First-principles data

Crystal	Space group	System	Method	Remark	Result	expt.
Ge4Si	C2/m	(100)-oriented surface, 5.7 Å film, hydrogen-capped	HSE06@PBE	-	computed lowest direct band-gap energy E_dir 2.443 eV	Si0.2Ge0.8 (hexagonal (lonsdaleite, 2H) random alloy, P63/mmc): band gap 0.57 eV (nanostructure, 4 K, photoluminescence)
α-GeSe	Pnma	sheet, 2 layers	rev-vdW-DF2	-	average nearest-neighbour interatomic distance 2.554 Å; z_max − z_min of the atomic positions 8.123 Å; mean layer spacing 5.547 Å	-
Al5As2Sb3	I-4m2	-	DFT-PBE	-	computed lowest direct band-gap energy E_dir 0.793 eV	-
GaP	-	(0001)-oriented slab, about 13 Å thick, with In for the outermost Ga	revPBE	-	WF 4.68 eV	-
NiRu	P4/mmm	(110)-oriented surface, 7.2 Å film	DFT-r2SCAN	-	WF 4.96 eV	-
MgZn3O4	R3m	(11-20)-oriented surface, 4.8 Å film	DFT-PBEsol	-	average nearest-neighbour interatomic distance 1.888 Å; extent of the slab's atomic coordinates along the surface normal 3.269 Å; minimum interatomic distance 1.843 Å	-
β-Si3N4	-	Ge on the Si site (Ge_Si), 1 in 12	DFT-r2SCAN	-	computed largest gap near E_F 4.707 eV; computed energy of the lowest unoccupied state relative to the highest occupied state 4.707 eV	undoped Si3N4 (amorphous): band gap 5.0 eV (298 K)
CrNiSe2	P-3m1	Bi on the Se site (Bi_Se), 1 in 18	DFT-PBEsol	-	substitutional energy 1.58 eV	-
Bi4Te3Se3	R-3m	-	r²SCAN+D3(BJ)	-	V/N 31.9 Å3/atom	-
Ga5AlSb6	P2	neutral Sb-on-Ga antisite (site 1 of 3), 24-atom cell, from the pure elements	SevenNet-0 (machine-learned potential)	-	ΔE_f 0.89 eV	-
Al5In2GaAs8	I-4m2	-	GFN1-xTB (tight binding)	-	highest Γ-point phonon frequency of the simulation cell 376.1 cm^-1; mixing enthalpy with respect to P-43m InGa3As4 and P-43m Al3InAs4 -16.67 meV atom⁻¹	-
Cd3MnTe4	Pmm2	I on the Te site (I_Te) (next to 3 Cd and 1 Mn), 1 in 16	DFT-r2SCAN	-	a-axis lattice constant 4.620 Å; lattice parameter b 9.243 Å; lattice parameter c 6.520 Å; ⟨d⟩ from the doped site to its 4 NNs 3.051 Å; volume change per atom 1.570 %	-
Fe2CoNi	P4/mmm	-	DFT-PBE	-	V/N 11.3 Å3/atom	-
chalcopyrite LiGaSe2	-	(110)-oriented surface, 4.2 Å film	DFT-PBEsol	-	VBM depth below vacuum 6.14 eV	-
C49-TiSi2	-	-	PET-OMAD-S (machine-learned potential)	-	V/N 13.9 Å3/atom	TiSi2 (Fddd): volume 14.14 Å³/atom (diffraction)
ZrSn3S8	C2/m	-	rev-vdW-DF2	-	E_form -0.77 eV per atom	-
Pt3Au2Ag	Amm2	-	TPSS	doubtful: it includes the strain energy of another functional's geometry	E_form 0.02 eV per atom	-
TiSiO4	Cmmm	Ta on the Ti site (Ta_Ti), 1 in 4	DFT (LDA)	-	a-axis lattice constant 6.263 Å; lattice parameter b 6.277 Å; lattice parameter c 2.776 Å; ⟨d⟩ from the doped site to its 6 NNs 1.964 Å; volume change per atom 1.908 %	-
BaSrTi2O6	Cm	K substituting for Ba, 1 in 4	HSE03	doubtful	cell spin magnetic moment 1 Bohr magnetons	-
Y2Si3N4O3	P-421m	(100) surface, 3.8 Å film	DFT-PBE	-	E_vac − E_CBM 2.49 eV	-
3C-SiC	F-43m	(110)-oriented surface, 4.6 Å film, hydrogen-capped	PBEsol+D3	doubtful: it includes the strain energy of another functional's geometry	surface formation energy with respect to the bulk and H2 molecules 0.018 J/m²	-
HfTi7Si8	Pm	neutral interstitial H (H_i), 32-atom cell, from the pure elements	PET-MAD-S 1.6 (machine-learned potential)	-	ΔE_f 0.26 eV	-
rock-salt TaC	Fm-3m	neutral C vacancy, 32-atom cell	DFT-r2SCAN	-	average outward relaxation of the first-neighbor shell around the defect 0.020 Å; greatest distance moved by any host atom 0.020 Å	-
AlB2P3	Cmc21	(110)-oriented surface, 5.2 Å film	r²SCAN+D4	-	E_vac − E_CBM 4.55 eV	-